First-principles data

r2SCAN+rVV10 run on triclinic SnMoAs₂₂Te₁₂Se₂₄ (P1, no. 1) (remark: the magnetic order is undecided) finished: site magnetic moment (max.) = 1.79 μB, magnetisation μ0M = 0.02 T, FM stabilisation energy against the most favourable competing order = 0.0 meV per magnetic atom
DFT (r2SCAN) run on rhombohedral Mg₃Al₂O₆ (R3̄m, no. 166) finished: bulk modulus = 103 GPa
hybrid DFT (HSE06) run on Zn3N2 (P-3m1) finished: theoretical Eg^dir = 0.30 eV; vs expt.: Zn3N2 (cubic anti-bixbyite, Ia-3): optical gap 1.35 eV (film, optical transmittance and reflectance)
a search for hops corrected in HSE06 (with a learned potential, which alone relaxed some or all structures) run on tetragonal FeSb₂O₄ (P4₂/mbc, no. 135), ion: Cu, by: interstitial, directions: 1 (remark: here with no correction for the supercell's size) finished: HSE06-calculated migration energy Em of Cu_i along the easiest route = 0.25 eV
r2SCAN+rVV10 run on orthorhombic RbAgThTeS₂ (Cmcm, no. 63), NM calculation finished: heat of formation = -1.46 eV/atom
DFT (r2SCAN) run on tetragonal InTe (I4/mcm), (321) surface finished: surface energy σ = 0.21 J m⁻²
r2SCAN+rVV10 run on hexagonal KNbTe₂ (P6₃/mmc, no. 194) finished: bulk modulus = 49 GPa
DFT (r2SCAN) run on monoclinic HfO2 (P21/c) finished: cell volume per atom = 11.5 Å³ per atom; vs expt.: volume 11.53 Å³/atom (diffraction)
r2SCAN+rVV10 run on orthorhombic Li₄GeSe₄ (Pnma, no. 62) finished: ρ = 3.59 g cm⁻³, energy above the convex hull of competing phases = -13 meV per atom, cohesive energy per atom = 3.45 eV/atom
DFT (r2SCAN) run on cubic Cs₂KYH₆ (Fm3̄m, no. 225) finished: ρ = 2.97 g cm⁻³, energy above the convex hull of competing phases = 49 meV per atom, cohesive energy per atom = 2.43 eV/atom
DFT (r2SCAN) run on monoclinic Co₂Cr₃O₁₂ (P2₁/c, no. 14) finished: shear modulus = 48 GPa, modulus of elasticity in tension = 109 GPa
DFT (r2SCAN) run on Ta48AuGe15 (P1) finished: heat of formation = -0.30 eV/atom
r2SCAN+rVV10 run on C54 TiGe2 (Fddd), (001) surface finished: surface energy σ = 1.88 J m⁻²
DFT (r2SCAN) run on tetragonal Mn₄RuSiB₂ (I4/mcm, no. 140) finished: shear modulus = 123 GPa, modulus of elasticity in tension = 294 GPa
DFT (r2SCAN) run on triclinic W₃MoTe₁₂O₄₈(11̄0) (P1̄, no. 2), differently terminated (remark: may be polar) finished: surface energy σ = 1.31 J m⁻²
a fit to the RPA's screening (on r2SCAN's bands) run on Li2HgGeO4 (Pmn21) finished: range-separation parameter = 1.34 Å⁻¹
rev-vdW-DF2 run on orthorhombic HoSeCl (Pmmn, no. 59) (remark: 4f moments left out) finished: magnetic moment per atom = 0.00 μB/atom
DFT (r2SCAN) run on TmNiC2 (Amm2) finished: ρ = 9.04 g cm⁻³, energy above the convex hull of competing phases = -70 meV per atom, DOS at EF = 0.23 per eV per atom
r2SCAN+D4 run on monoclinic LiAlGe₂Se₄ (P2₁/c, no. 14) finished: ρ = 4.35 g cm⁻³, energy above the convex hull of competing phases = 67 meV per atom
RPBE run on monoclinic In₅Se (C2/m, no. 12) (remark: relaxed again to a c axis 7% longer than its try's) finished: RPBE-calculated oxygen adsorption energy ΔE_O* = 0.44 eV, E_ads of CO (RPBE) = -0.03 eV, relative adsorption energy Ead(O) − Ead(CO) at the RPBE level = 0.47 eV
DFT (r2SCAN) run on orthorhombic YCuSe₂ (Pnma, no. 62) finished: heat of formation = -1.42 eV/atom
DFT (r2SCAN) run on orthorhombic CaHf₃N₄ (Cmmm, no. 65) finished: cell volume per atom = 12.1 Å³ per atom
hybrid DFT (HSE06) run on orthorhombic Lu₂Hf₂O₇ (lutetium hafnate) (Ama2, no. 40) finished: theoretical Eg^dir = 5.32 eV, ρ = 9.82 g cm⁻³, energy above the convex hull of competing phases = 52 meV per atom; vs expt.: Lu2Hf2O7 (defect-fluorite, Fm-3m): density 9.95 g/cm³
r2SCAN+rVV10 run on rhombohedral NaSn₆Ge₂₄WTe₃₂(101̄1) (R3m, no. 160) finished: surface energy σ = 0.35 J m⁻²